Ga₄NPAs₂ (space group I-4), O-for-N substitution, substitution level 1/4 | DFT (PBEsol) | a-axis length 5.359 Å | lattice constant c 10.46 Å | doped-site bond distance d_avg, averaged over the 4 nearest neighbours 2.080 Å | ΔV_atom/V_atom 0.999 %
cubic Laves phase SrPd2 (space group Fd-3m), Ba substituting for Sr, 12.5% Ba | DFT (PBEsol) | a-axis length 7.799 Å | doped-site bond distance d_avg, averaged over the 16 nearest neighbours 3.288 Å | ΔV_atom/V_atom 0.709 %
InGaSe₂ (space group P6₃mc), Sn-for-Ga substitution, (0001)-oriented, in-plane biaxial strain of -1.5%, 1 of 8 sites doped | PBE+D3(BJ) | a-axis length 3.831 Å | lattice constant c 16.59 Å | doped-site bond distance d_avg, averaged over the 4 nearest neighbours 2.694 Å | ΔV_atom/V_atom -0.109 %
MoSnSi (space group P3₂12), In-for-Sn substitution, substitution level 1/9 | DFT (PBEsol) | a-axis length 4.919 Å | lattice constant c 6.963 Å | doped-site bond distance d_avg, averaged over the 10 nearest neighbours 2.799 Å | ΔV_atom/V_atom 0.025 %
MgCd3Zn4O8 (space group P3m1) | DFT (PBEsol) | a-axis length 6.726 Å | lattice constant c 5.470 Å
Al2AsSb (space group P3m1) | r2SCAN meta-GGA | a-axis length 4.180 Å | lattice constant c 6.902 Å | mass per unit volume 3.985 g/cm³ | average nearest-neighbor distance 2.522 Å | average distance between Al and its 4 nearest neighbours 2.571 Å
CsKHCl (space group P4mm), S substituting for Cl, 1 in 8 | DFT (PBEsol) | a-axis length 4.355 Å | lattice constant c 6.793 Å | doped-site bond distance d_avg, averaged over the 6 nearest neighbours 3.137 Å | ΔV_atom/V_atom -1.083 %
Pt₂S₂SeTe (space group P3m1), Cl-for-S substitution (site 2 of 2), substitution level 1/8 | PBE+D3(BJ) | a-axis length 3.769 Å | lattice constant c 9.617 Å | doped-site bond distance d_avg, averaged over the 3 nearest neighbours 2.582 Å | ΔV_atom/V_atom 1.245 %
AgAl₃ (space group Cmmm), Pd-for-Ag substitution, substitution level 1/8 | r2SCAN meta-GGA | a-axis length 5.610 Å | b 8.036 Å | lattice constant c 2.863 Å | doped-site bond distance d_avg, averaged over the 12 nearest neighbours 2.797 Å | ΔV_atom/V_atom -1.011 %
SnGeBi4Se8, Pb substituting for Bi (site 3 of 4) in a sheet, 25% Pb | r2SCAN meta-GGA | a-axis length 4.084 Å | b 7.128 Å | thickness d from the bottommost to the topmost atom 10.78 Å | doped-site bond distance d_avg, averaged over the 6 nearest neighbours 3.091 Å | change in the in-plane area per atom -0.255 %
ZrNbP (space group Pnma) | DFT (PBEsol) | a-axis length 6.832 Å | b 3.541 Å | lattice constant c 8.246 Å | mass per unit volume 7.162 g/cm³ | average nearest-neighbor distance 2.584 Å | minimum interatomic distance 2.527 Å [measured: a = 6.89, b = 3.573, c = 8.358 Å (Guinier X-ray powder diffraction, on the paper's own axes)]
chalcopyrite copper indium sulfide (space group I-42d), Cd-for-In substitution, substitution level 1/8 | DFT (PBE) | a-axis length 5.563 Å | lattice constant c 11.28 Å | doped-site bond distance d_avg, averaged over the 4 nearest neighbours 2.551 Å | ΔV_atom/V_atom -0.165 %
α-gallium(III) oxide (space group R-3c) | DFT (PBE) | a-axis length 5.058 Å | lattice constant c 13.62 Å | mass per unit volume 6.188 g/cm³ | average nearest-neighbor distance 1.952 Å | average distance between Ga and its 6 nearest neighbours 2.028 Å [measured: a = 4.982, c = 13.433 Å (α (corundum)), density 6.44 g/cm³ (corundum, calculated from unit cell)]
Hf₃TaTi₄Si₈ (space group Pm), Al-for-Si substitution (site 8 of 8), 6.25% Al substitution | DFT (PBEsol) | a-axis length 5.090 Å | b 3.668 Å | lattice constant c 13.50 Å | doped-site bond distance d_avg, averaged over the 9 nearest neighbours 2.641 Å | ΔV_atom/V_atom 0.756 %
zirconium, (10-11)-oriented slab, ≈10-Å-thick layer | DFT (PBE) | a-axis length 3.230 Å | b 6.103 Å | average nearest-neighbor distance 3.071 Å | thickness d from the bottommost to the topmost atom 7.549 Å
CoNiSi4 (space group P4/mmm), As substituting for Si, under -1% of biaxial strain in the (001) plane, 25% As | DFT (PBEsol) | a-axis length 3.733 Å | lattice constant c 5.672 Å | doped-site bond distance d_avg, averaged over the 4 nearest neighbours 2.373 Å | ΔV_atom/V_atom 4.791 %
NiPS3 (space group C2/m) | rVV10 | a-axis length 5.873 Å | b 10.17 Å | lattice constant c 6.623 Å [measured: a = 5.81 Å (on the paper's own axes)]
Mn2SeTe (space group P-6m2) | DFT (PBEsol) | a-axis length 3.811 Å | lattice constant c 6.233 Å
GeSi₃ (space group Fmm2), P-for-Si substitution (next to 1 Ge and 3 Si), 8.33% P substitution | DFT (PBE) | a-axis length 3.909 Å | b 9.486 Å | lattice constant c 9.639 Å | doped-site bond distance d_avg, averaged over the 4 nearest neighbours 2.398 Å | ΔV_atom/V_atom -0.694 %
WMoCuAl₅ (space group P4/mmm) | DFT (PBE) | a-axis length 3.786 Å | lattice constant c 8.244 Å
RuO2 (space group P42/mnm), F substituting for O, 12.5% F | DFT (PBEsol) | a-axis length 4.500 Å | lattice constant c 3.108 Å | doped-site bond distance d_avg, averaged over the 3 nearest neighbours 2.094 Å | ΔV_atom/V_atom 1.937 %
Zn2STe (space group R3m) | DFT (PBE) | a-axis length 4.120 Å | lattice constant c 20.19 Å
dimolybdenum nitride (space group P6₃/mmc) | DFT (PBE) | a-axis length 2.868 Å | lattice constant c 10.21 Å
Mg₄ZnO₅ (space group C2/m) | r2SCAN meta-GGA | a-axis length 9.877 Å | b 2.980 Å | lattice constant c 7.295 Å